Within PET-OMat-S (machine-learned potential), Al2 Co3 Mg1 (space group P4/mmm) (remark: without LO-TO splitting) is found to have a highest zone-center phonon frequency of 381 cm-1.
C1 N3 Nb2 Ti2 (space group Amm2) was studied in HISS, where its density of states within about 0.2 eV of the Fermi level equals 0.355 states/eV per atom.
LaAgO2 (space group P63/mmc) was studied in DFT-r2SCAN, where its static dielectric constant equals 11.5.
Within DFT (LDA), Ge2 Si1 (space group Fm-3m) is found to have a density of states within about 0.2 eV of the Fermi level of 0.503 states/eV per atom and a mean Fermi velocity of 11.66 10⁵ m/s.
Within DFT (LDA), Co6 Mo1 Ta1 (space group P4/mmm) is found to have a formation energy of -0.24 eV/atom.
Within DSH+SOC, Bi2 O1 S2 (space group P4/nmm) (under biaxial strain of +3% in the (001) plane, other dimensions fixed) is found to have a theoretical smallest direct gap of 0.712 eV. Experiment gives unstrained Bi2 O1 S2 (tetragonal layered, CeOBiS2 type, P4/nmm) a band gap of 0.99 eV (powder, diffuse reflectance).
Within BEEF-vdW, C5 N1 Y4 Zr2 (space group Cm) is found to have a formation energy of -0.58 eV/atom.
Within PBEsol+U, AgNi2AlO4 (space group I-42m) (+2.4% biaxial strain in the (110) plane) is found to have a largest spin moment on one atom of 1.641 μB.
antiperovskite Sr3SnO (biaxial ε_∥ = +1.2%, (001) plane) was studied in DFT-PBEsol, where its lowest optical phonon at the zone centre (negative if imaginary) equals 79.78 cm⁻¹.
HfV2Al2In2 (space group Imm2) was studied in DFT-r2SCAN, where its formation energy equals -0.13 eV/atom.
Within DFT-r2SCAN, calcium peroxide (CaO2) (space group C2/c) is found to have a lowest optical phonon at the zone centre (negative if imaginary) of 171.9 cm⁻¹, a mean lattice thermal conductivity at 300 K of 14.17 W/(m K) and a mean lattice thermal conductivity at 300 K with a single isotope of each element of 14.40 W/(m K).
Ga1 Pt2 Sr1 Ti1 (space group I-4m2) was studied in PBEsol+DMFT, where its largest lasting moment of a d shell in the paramagnet equals 0.304 μB, its largest instantaneous moment of a d shell equals 1.623 μB and its mass enhancement of the quasiparticles equals 1.144.
Within DFT-PBEsol, S5 Se1 Ta1 Ti2 (space group P3m1) is found to have a density of states within about 0.2 eV of the Fermi level of 0.550 states/eV per atom.
Ir1 Li1 S2 (space group P-3m1) was studied in GAM (remark: without LO-TO splitting), where its highest zone-center phonon frequency equals 318 cm-1.
Within PET-MAD-S 1.6 (machine-learned potential), CaZrGa (space group P4/nmm) is found to have a formation energy of -0.42 eV/atom.
Within PET-OMAD-S (machine-learned potential), Al1 As3 Ga3 P1 (space group Pmm2) (biaxial ε_∥ = +3%, (001) plane) is found to have a volume of 22.7 Å³/atom.
Nowotny–Juza lithium zinc arsenide (under 1.5 GPa) was studied in DFT-PBEsol, where its volume equals 16.5 Å³/atom.
Within DFT-HSE06, Ag1 Cu2 Ni1 (space group I-4m2) is found to have a density of states within about 0.2 eV of the Fermi level of 0.311 states/eV per atom and a mean Fermi velocity of 8.821 10⁵ m/s.
Ge1 Hf1 Ru2 (space group Fm-3m) was studied in DFT-r2SCAN, where its volume equals 15.0 Å³/atom.
YbNi4Au (space group F-43m) was studied in HSEsol, where its theoretical band gap equals 0.00 eV.
L12 TiPd3 (biaxial ε_∥ = -1.5%, (111) plane) was studied in DFT-r2SCAN (remark: without LO-TO splitting), where its highest zone-center phonon frequency equals 237 cm-1.
Within DFT-PBEsol, Lu2 Sb1 Te1 (space group P4/mmm) is found to have a volume of 26.7 Å³/atom.
Within DFT-PBEsol, Cu1 In1 Ni2 (space group I-4m2) is found to have a resistivity times mean free path, ρλ (mean over directions) of 8.607 10⁻¹⁶ Ω m², a resistivity times mean free path, ρλ (in the basal plane) of 10.11 10⁻¹⁶ Ω m², a resistivity times mean free path, ρλ (along c) of 6.632 10⁻¹⁶ Ω m², a Poisson's ratio (Hill average) of 0.361, a longitudinal speed of sound in a polycrystal of 4.908 km/s and a transverse speed of sound in a polycrystal of 2.288 km/s.
Within DFT-HSE06, Mn2 Sb2 Sr1 (space group P-3m1) (under biaxial strain of +2% in the (0001) plane, other dimensions fixed) (remark: not the ground state; doubtful: it relaxed to a cell whose proportions differ from the given one's by over 8%) is found to have a net magnetic moment of 2.00 μB/atom.
In2 Si1 Zr1 (space group I4/mmm) was studied in TPSS, where its formation energy equals -0.23 eV/atom.
Within rev-vdW-DF2, SnSTe (space group C2/m) (remark: without LO-TO splitting) is found to have a highest zone-center phonon frequency of 262 cm-1.
Au1 Cu1 Y2 (space group Fm-3m) was studied in DFT-HSE06, where its volume equals 22.3 Å³/atom.
Within PBEsol+DMFT, Al1 B4 Fe4 Ga1 (space group C2/m) is found to have a largest lasting moment of a d shell in the paramagnet of 0.728 μB, a largest instantaneous moment of a d shell of 1.805 μB and a mass enhancement of the quasiparticles of 2.198.
Within Stillinger-Weber (force field), CdHgSTe (space group Pmm2) (+0.8% biaxial strain in the (001) plane) is found to have an energy relative to the unstrained cell of 0.695 meV/atom and a mean in-plane stress, positive in tension of 0.477 GPa.
Within DFT-PBEsol, MgLu2SiO6 (space group R-3) is found to have a static dielectric constant of 23.9.
Al1 B1 Ga4 P6 (space group P3m1) was studied in GFN1-xTB (tight binding), where its shear modulus (Hill average) equals 38.71 GPa, its Young's modulus (Hill average) equals 99.62 GPa, its elastic constant C11 equals 128.4 GPa, its elastic constant C12 equals 58.00 GPa, its elastic constant C13 equals 42.13 GPa and its elastic constant C33 equals 160.3 GPa.
Within DFT-PBEsol, Al1 P1 S1 Se3 (space group P1) is found to have a volume of 24.6 Å³/atom.